| crystal | space group | theory | remark | result | experiment |
|---|---|---|---|---|---|
| potassium scandium chromium selenide (K2ScCrSe4) | P2/m | r²SCAN+rVV10 | - | unsigned quadrupole coupling constant (QCC) of Cr 2.08 MHz; highest-frequency Cr NQR line 1.05 MHz | - |
| intermetallic SmCuSn | P63/mmc | r2SCAN | - | imaginary part of the dielectric constant due to interband transitions at 3 eV 9.9; imaginary part of the dielectric constant due to interband transitions at 5 eV 11 | - |
| titanium tantalum gold carbide (Ti2TaAuC) | P4/mmm | r2SCAN | - | real dielectric function ε_1(633 nm) 15; imaginary dielectric function ε_2(633 nm) 22 | - |
| RuRhGa2 | Fm-3m | r2SCAN | metallic, and in good metals electrons carry most of the heat | electronic heat conductivity λ_e at room temperature by the Wiedemann–Franz–Lorenz law 170 W/mK; B/G 2.07; compressional wave velocity 5.87 km s⁻¹; shear sound velocity 3.18 km s⁻¹; v_m 3.55 km s⁻¹; T_D 444 K; minimum lattice thermal conductivity κ_min 1.2 W/mK | - |
| CuMnAm2O6 | P21/c | r²SCAN+U | - | absolute local spin moment on Cu including SOC 0.56 μB; absolute local spin moment on Mn including SOC 2.93 μB; absolute local spin moment on Am including SOC 5.07 μB; net spin magnetic moment including spin–orbit interaction 13.68 μB per formula unit | - |
| intermetallic In5Al | Cm | r2SCAN | - | In–Al nearest-neighbor distance 2.96 Å; minimum In–In interatomic distance 3.01 Å | - |
| intermetallic LaMnNi4 | P-6m2 | r2SCAN | - | site-projected magnetic moment of La -0.09 μB; site-projected magnetic moment of Mn 3.57 μB | LaMnNi4 (alloy, P6/mmm): ordered moment = 3.25 μB (for Mn, 30 K, neutron powder diffraction) |
| Rb4Na2BiP | P-6m2 | r²SCAN+rVV10 | - | Na–Bi nearest-neighbor distance 3.20 Å; Na–P nearest-neighbor distance 3.20 Å; minimum Rb–Rb interatomic distance 3.50 Å; Rb–P nearest-neighbor distance 3.65 Å | - |
| KCrAs2OSe6 | C2 | r²SCAN+rVV10 | - | electron effective mass m_e* along the b direction 0.65 m_0; electron effective mass m* along a direction tilted 12° from the reciprocal axis a* 0.74 m_0; electron mass 12° off the c-axis 1.1 m_0 | - |
| intermetallic MgAg6 | R-3m | r2SCAN | - | Bader volume averaged over Mg sites 6.2 Å3; Bader volume averaged over Ag sites 19.4 Å3 | - |
| CrMn2Pt | P4/mmm | r2SCAN | - | absolute local spin moment on Cr including SOC 3.36 μB; absolute local spin moment on Mn including SOC 3.73 μB; absolute local spin moment on Pt including SOC 0.16 μB; net spin magnetic moment including spin–orbit interaction 3.99 μB per formula unit | - |
| cesium rubidium scandium bromide (Cs2RbScBr6) | Pmmn | r²SCAN+rVV10 | - | 5p orbital population per Cs atom (occupied states) 6.0; Cs 5p-band center vs. VBM (occupied states) -6.73 eV; 4p orbital population per Rb atom (occupied states) 6.0; Rb 4p-band center vs. VBM (occupied states) -9.13 eV; 3d orbital population per Sc atom (occupied states) 1.5; 4p orbital population per Br atom (occupied states) 5.6 | - |